Calculated properties

| Formula | Symmetry | Case | Functional | Remark | Result | experimental value |
|---|---|---|---|---|---|---|
| NiAs-type molybdenum mononitride | - | +2% strain applied along the [11̄00] axis | MACE-MPA-0 (machine-learned potential) | - | mean atomic volume 10.0 Å^3/atom | unstrained MoN (P63mc): volume 10.01 Å³/atom (diffraction) |
| PdNi₃ | Cmmm, No. 65 | - | DFT (PBE) | without LO-TO splitting | highest Γ-point phonon frequency 280 cm^-1 | - |
| WSnS₄ | Pmma, No. 51 | -0.5% strain applied along the [010] axis | r2SCAN+rVV10 | doubtful: it relaxed to a cell whose proportions differ from the given one's by over 8% | calculated electronic band gap 0.00 eV | - |
| MgZnO2 | R3m | - | GW (G0W0@PBE) | - | calculated smallest valence-to-conduction band gap at the same k-point 3.369 eV | MgZnO2 (alloy, P63mc): band gap 4.5 eV (film) |
| TaW₂MoS₈ | P3m1, No. 156 | +3% strain applied along the [11̄00] axis | r2SCAN+D3(BJ) | - | unit cell dimension a 3.275 Å; c lattice constant 24.53 Å; D_calc 6.694 g/cm³; ⟨dNN⟩ 2.418 Å; d_min(S–first shell) 2.408 Å; maximum first-shell bond length around sulfur 2.464 Å | - |
| molybdenum disulfide (MoS₂) | - | free-standing 2D crystal, uniaxial strain εxx = +3%, x ∥ shortest lattice vector | PW91 | without LO-TO splitting | highest Γ-point phonon frequency 451 cm^-1 | - |
| Se | P3121 | -2.4% biaxial strain in the (0001) plane, other dimensions held | PBE+D3(BJ) | - | ⟨dNN⟩ 2.453 Å; d_min(Se–first shell) 2.453 Å; maximum first-shell bond length around selenium 2.453 Å | - |
| GaAl₂BAs₄ | Pmm2, No. 25 | - | DFT (PBEsol) | - | lowest optical-branch frequency at the BZ center (negative for an imaginary mode) 68.85 cm^-1 | - |
| V₂Se₃S | - | free-standing 2D crystal | DFT (PBE) | - | ⟨dNN⟩ 2.440 Å; separation of the outermost nuclei along the surface normal 3.210 Å; unit cell dimension a 6.622 Å; mean distance d_avg of the 6 nearest atoms from the V site 2.464 Å | - |
| Sr₂HfMnO₆ | P4/mmm, No. 123 | biaxially strained by +2.4% in the (001) plane | PW91 | not the ground state; doubtful | electronic DOS in a window of about ±0.2 eV centered on the Fermi energy 0.163 states/eV per atom; spin polarisation near the Fermi level 93.55 % | - |
| ZrMoGeSi3 | Amm2 | -2.25% uniaxial strain along [100], other dimensions held | DFT (PBEsol) | - | electronic DOS in a window of about ±0.2 eV centered on the Fermi energy 0.389 states/eV per atom; energy difference ΔE with respect to the unstrained lattice 8.451 meV/atom; applied uniaxial stress (σ > 0 for tension) -7.932 GPa | - |
| GaAl₂P₃ | Cc, No. 9 | - | GFN1-xTB (tight binding) | - | E − E(Imm2 ordering) -0.222 meV/atom | - |